## GaAsO₄ (No. 12)
HSE06 results
volume: 11 Å³ per atom
lab value: GaAsO4 (P3121): volume = 13.61 Å³/atom (173 K, diffraction)

## Ba₂ZnO₂Te (No. 123)
HSEsol results
enthalpy of formation: -2.1 eV atom⁻¹

## (101) AsSBr surface (No. 14)
r2SCAN+rVV10 results
E_surf: 0.2 J m-2

## AgVO₃ (No. 63)
r2SCAN results
enthalpy of formation: -1.8 eV atom⁻¹

## Ni8Cu3ZnGa2Ge5 (Amm2)
r2SCAN results
mass per unit volume: 8.22 g cm⁻³
energy relative to the most stable decomposition products: 87 meV atom⁻¹
E_coh per atom: 4.14 eV atom⁻¹
DOS at E_F: 0.42 per eV per atom

## (0001) Co₈Ir₁₅Zn₉ surface (No. 156)
PET-MAD results
E_ads(N₂, molecular) (MLIP energies and geometries): -0.26 eV

## ZnMo₂O₄ (No. 12)
r2SCAN+U results
maximum atomic magnetic moment μ_max: 1.86 μ_B
μ_0M: 0.00 T
energy of the lowest non-ferromagnetic order relative to the ferromagnetic state: -116 meV per magnetic atom

## CaGdLuO₄ (No. 62)
HSE06 results
calculated direct band gap: 4.95 eV
calculated SOC-corrected band gap: 4.78 eV

## SrTiO₃ (No. 194)
r2SCAN+U+rVV10 results
volume: 12 Å³ per atom
lab value: SrTiO3 (Pm-3m): volume = 11.85 Å³/atom (diffraction)

## Mg₃In₂Sn₃As₈ (No. 111)
r2SCAN+rVV10 results
mass per unit volume: 4.73 g cm⁻³
energy relative to the most stable decomposition products: 25 meV atom⁻¹
E_coh per atom: 3.22 eV atom⁻¹

## HfSn4O10 (Pmma)
r2SCAN results
mass per unit volume: 7.39 g cm⁻³
energy relative to the most stable decomposition products: 10 meV atom⁻¹
E_coh per atom: 5.43 eV atom⁻¹

## ErHfN₂ (No. 194)
r2SCAN results
remark: 4f moments left out; the magnetic order is undecided
maximum atomic magnetic moment μ_max: 0.06 μ_B
μ_0M: 0.05 T
magnitude of the spin polarisation of the Fermi-level density of states: 22 %

## (112̄0) TiGeF₆ surface (No. 146)
r2SCAN results
E_surf: 0.1 J m-2

## Nb2W5C4O2N2 (P63/mmc), (10-13) surface
r2SCAN results
remark: perhaps lowered by a distortion
E_surf: 2.8 J m-2

## PtSnS (Pca21)
r2SCAN+rVV10 results
rigidity modulus: 69 GPa
Young's modulus: 177 GPa

## La₂CuGaO₆ (No. 14)
HSE06 results
calculated E_g: 2.2 eV